Calculated properties

Q: What does DFT-LDA give for Sn4SiGe3 (Pmm2)?
A: The density of states N(E) averaged over approximately EF ± 0.2 eV is 0.113 states/eV per atom.

Q: What does DFT (PBEsol) give for LaZrAgN (Cmcm) ((100) biaxial strain, ε = +2%)?
A: The density of states N(E) averaged over approximately EF ± 0.2 eV is 0.637 states/eV per atom, the strain energy per atom is 9.167 meV/atom and the average in-plane normal stress (+ tensile, − compressive) is 3.938 GPa.

Q: What does DFT (PBEsol) give for Ga5N2P2Sb (R3m)?
A: The volume is 18 Å^3/atom.

Task: estimate the B3LYP result for Pb2BeCd3Se6 (P3m1).
Answer: calculated direct band gap 2.007 eV

Q: What does DFT (PBEsol) give for ThTeF2 (Pmmn)?
A: The lowest zone-center optical phonon frequency (negative if imaginary) is 66.42 1/cm.

Task: estimate the r2SCAN meta-GGA result for Cu4Co8Sn3Si (R-3m) (at p = 8 GPa).
Answer: magnetic moment 0.4 μB/atom

Q: What does r2SCAN meta-GGA give for La2NTeF (C2/m)?
A: The density ρ is 6.195 g/cm3, the average nearest-neighbor distance ⟨dNN⟩ is 2.577 Å, the lattice constant a is 13.46 Å, the cell parameter along the b axis is 4.132 Å, the c-axis length is 9.976 Å and the β (conventional cell) is 122.1 °.

Q: What does r2SCAN meta-GGA give for alpha-tantalum hemicarbide (P-3m1) ((10-10) biaxial strain, ε = -1.5%)?
A: The volume is 14 Å^3/atom.
In the lab, unstrained Ta2C (P-3m1) shows a volume of 13.77 Å³/atom (293 K, diffraction).

Q: What does HSE06 hybrid DFT give for Pb6SSe4Te (P3m1) (-1.2% biaxial strain in the (0001) plane)?
A: The calculated band-gap energy is 0.6 eV.

Q: What does r2SCAN meta-GGA give for MgHf2N (R-3m) (initially R-3m)?
A: The E_f is -1.0 eV/atom.

Q: What does HSE12s give for BaMoSe3 (P63/mmc)?
A: The magnetic moment is 0.3 μB/atom.

Q: What does SCAN give for Ba5Bi2OS (P4/mmm)?
A: The electron effective mass is 0.23 m₀.

Task: estimate the HSE06 hybrid DFT result for AuGaSe2 (P42/m).
Answer: lattice constant a 6.518 Å, c-axis length 6.394 Å, density ρ 5.192 g/cm3 and average nearest-neighbor distance ⟨dNN⟩ 2.429 Å

Q: What does PET-OMat-S (machine-learned potential) give for KCu4Bi3 (P4/mmm)?
A: The volume is 24 Å^3/atom.

Task: estimate the r2SCAN meta-GGA result for PdFe2Te4 (C2/m).
Answer: density of states N(E) averaged over approximately EF ± 0.2 eV 0.616 states/eV per atom, spin polarization near EF 2.93 % and maximum site-projected spin moment 2.798 Bohr magnetons

Q: What does AM05 give for GaAl2C (P6_3/mmc)?
A: The E_f is 0.0 eV/atom.

Q: What does TPSS give for Hf2FePdP2 (P-4m2)?
A: The volume is 16 Å^3/atom.

Task: estimate the GFN1-xTB (tight binding) result for Ge2SiC (R-3m) (at p = 1.5 GPa).
Answer: calculated band-gap energy 0.0 eV

Q: What does PBEsol+U give for CsPrS2 (R-3m)?
A: The volume is 30 Å^3/atom.

Q: What does MACE-MPA-0 (machine-learned potential) give for Ni5Co2Sn (I4/mmm)?
A: The c44 is 100.6 GPa and the polycrystalline Poisson's ratio ν (Hill average) is 0.300.

Task: estimate the BEEF-vdW result for Pd4CuAu (C2/m).
Answer: density of states N(E) averaged over approximately EF ± 0.2 eV 1.411 states/eV per atom

Q: What does SevenNet-l3i5 (machine-learned potential) give for NbVInC (P-3m1)?
A: The bulk modulus B0 is 169 GPa.

Task: estimate the r²SCAN+rVV10 result for 1T-vanadium ditelluride (P-3m1).
Answer: volume 26 Å^3/atom
In experiments on VTe2 (C2/m), the volume is 24.47 Å³/atom (diffraction).

Q: What does SevenNet-l3i5 (machine-learned potential) give for FePt (iron platinum) (Pm-3m) (remark: not the ground state)?
A: The E_f is -0.2 eV/atom.
In the lab, FePt (P4/mmm) shows a formation enthalpy of -46 kJ/mol (high-temperature direct synthesis calorimetry).

Task: estimate the SCAN result for Pb5Se2I6 (C2/m) (remark: doubtful: it includes the strain energy of another functional's geometry).
Answer: E_f -0.8 eV/atom

Task: estimate the HSE06+D3 result for Mo3S4Se2 (Cm).
Answer: lattice constant a 15.64 Å, cell parameter along the b axis 3.178 Å, c-axis length 7.314 Å, density ρ 5.739 g/cm3, average nearest-neighbor distance ⟨dNN⟩ 2.408 Å and β (conventional cell) 114.0 °

Q: What does r2SCAN meta-GGA give for HfRhIn5 (P4/mmm) (at p = 2 GPa)?
A: The relative change in volume ΔV/V0 is -1.981 %.

Q: What does rMS-RPBEl give for La2CoNiCu2Si4 (P4mm) ((110) biaxial strain, ε = +3%)?
A: The reflectance at 589 nm is 46.60 %, the refractive index at 589 nm is 2.578, the imaginary part of the refractive index at 589 nm is 2.552, the refractive index at 193 nm is 1.613 and the imaginary part of the refractive index at 193 nm is 2.246.

Q: What does DFT (PBEsol) give for SbGaCl6 (R-3)?
A: The low-frequency dielectric constant is 46.

Task: estimate the HSE06 hybrid DFT result for Sr3GeH2 (Cmcm).
Answer: E_f -0.5 eV/atom

Task: estimate the SOGGA result for Ta4C5 (I4/m).
Answer: density of states N(E) averaged over approximately EF ± 0.2 eV 0.371 states/eV per atom

Task: estimate the MS-B86bl result for Ta (Im-3m).
Answer: density of states N(E) averaged over approximately EF ± 0.2 eV 1.324 states/eV per atom and Fermi-surface average of vF 6.099 10⁵ m/s